DFT results

Calculations on MnWO4 [P2/c] with r²SCAN+U yield a gap slope with pressure of -35.5 meV/GPa, a calculated gap slope with log volume of 4.89 eV, a calculated least direct gap slope with log volume of 5.20 eV, a log moment slope with log volume of 0.11 and a hydrostatic bulk modulus of 138 GPa. Measurements on it find a bulk modulus of 131 GPa (single crystal, high-pressure single-crystal diffraction of Macavei and Schulz).
With DFT-r2SCAN, we obtain for Sr5Al2F16 [Ccce] a gap slope with pressure of 78.3 meV/GPa, a calculated gap slope with log volume of -5.37 eV, a calculated least direct gap slope with log volume of -5.37 eV and a hydrostatic bulk modulus of 68.5 GPa.
With r²SCAN+rVV10, we obtain for C13H22O [P21] a gap slope with pressure of -72.4 meV/GPa, a calculated gap slope with log volume of 0.67 eV, a calculated least direct gap slope with log volume of 0.64 eV and a hydrostatic bulk modulus of 9.2 GPa.
With r²SCAN+rVV10, we obtain for In7AlAs8 [F-43m] a gap slope with pressure of 92.1 meV/GPa, a calculated gap slope with log volume of -5.72 eV and a hydrostatic bulk modulus of 62.2 GPa.
Calculations on In2AlSb3 [I-4m2] with r²SCAN+rVV10 yield a gap slope with pressure of 134 meV/GPa, a calculated gap slope with log volume of -6.65 eV, a calculated least direct gap slope with log volume of -6.65 eV and a hydrostatic bulk modulus of 49.8 GPa.
With r²SCAN+U, we obtain for Mn3(BO3)2 [Pnnm] a gap slope with pressure of 15.5 meV/GPa, a calculated gap slope with log volume of -2.04 eV, a calculated least direct gap slope with log volume of -1.90 eV, a log moment slope with log volume of 0.09 and a hydrostatic bulk modulus of 132 GPa.
Calculations on C$_7$H$_{17}$NaO$_{10}$ [P2$_1$] with r²SCAN+rVV10 yield a gap slope with pressure of -87.8 meV/GPa, a calculated gap slope with log volume of 2.10 eV, a calculated least direct gap slope with log volume of 2.07 eV and a hydrostatic bulk modulus of 23.9 GPa.
Calculations on HgP$_2$ [P4$_3$2$_1$2] with DFT-r2SCAN yield a gap slope with pressure of 67.0 meV/GPa, a calculated gap slope with log volume of -4.29 eV, a calculated least direct gap slope with log volume of -4.18 eV and a hydrostatic bulk modulus of 64.0 GPa.